First-principles data

tetragonal Ge1 Ru2 Si1 Sr1 in I4mm | r2SCAN+D3(BJ) | calculated bandgap 0.00 eV
1T-titanium(IV) sulfide, [1-100]–[11-20] shear strain: +1.2% | HISS | calculated bandgap 0.89 eV; vs experimental value: TiS2 (P-3m1): band gap 0.3 eV (give or take 0.1, an indirect gap, at an unstated temperature, by angle-resolved photoemission, on a nearly stoichiometric sample)